First-principles data

PbTe in P6_3/mmc (under biaxial strain of -2.4% in the (11-20) plane) was studied in PBEsol (remark: without LO-TO splitting), where its highest optical phonon frequency at Γ equals 110 cm-1. Experiment gives unstrained PbTe (rocksalt, Fm-3m) a highest zone-centre phonon of 31.46 cm⁻¹ (296 K, inelastic neutron scattering).
Hg3Zn4Se7 in R3 was studied in HSE06, where its lowest zone-center optical phonon frequency (negative if imaginary) equals 33.55 cm-1.
Within mBEEF, Cu2Ru3Mo in P4/mmm is found to have a DOS within ~0.2 eV of E_F of 1.298 states/eV per atom.
Within HSE06, Mg6ZnSe3Te4 in R3m is found to have a calculated minimum vertical band gap of 2.569 eV.
CuNi2Co in P4/mmm was studied in optPBE-vdW, where its DOS within ~0.2 eV of E_F equals 0.848 states/eV per atom, its average electron speed at the Fermi level equals 3.361 10⁵ m/s, its spin polarization around the Fermi energy equals -60.43 % and its largest local magnetic moment (spin contribution) equals 1.703 μ_B.
Within HISS+SOC, Ba2Sb in Fm-3m (with the lattice vectors of Ba2As) is found to have a calculated bandgap of 0.00 eV.
Within RPA@r²SCAN, AgCu in P-6m2 is found to have a ΔE_f of 0.10 eV per atom.
Within PBE0-1/3, LiThNSe in R-3m is found to have a calculated minimum vertical band gap of 4.159 eV, a Hill-averaged shear modulus G_H of 48.94 GPa, an aggregate Young's modulus Y (VRH) of 123.0 GPa, an elastic tensor component C11 of 162.2 GPa, an elastic tensor component C12 of 68.69 GPa and an elastic tensor component C13 of 44.34 GPa.
Within LDA, ZrV2N3 in P4/mmm (on the lattice of ZrTi2N3) is found to have a net spin moment of 0.08 μB per atom.
Within HSE06, KBC in P-6m2 (remark: doubtful: it includes the strain energy of another functional's geometry) is found to have a ΔE_f of 0.25 eV per atom.
NaLuPo2 in R-3m (+2.4% uniaxial strain along [11-20], other dimensions held) was studied in r2SCAN, where its lowest zone-center optical phonon frequency (negative if imaginary) equals 66.68 cm-1, its average high-frequency dielectric constant equals 7.632 and its direction-averaged n(0) equals 2.763.
Within r2SCAN, Ge9C in R3m (+0.8% uniaxial deformation along [0001]) (remark: without LO-TO splitting) is found to have a highest optical phonon frequency at Γ of 629 cm-1.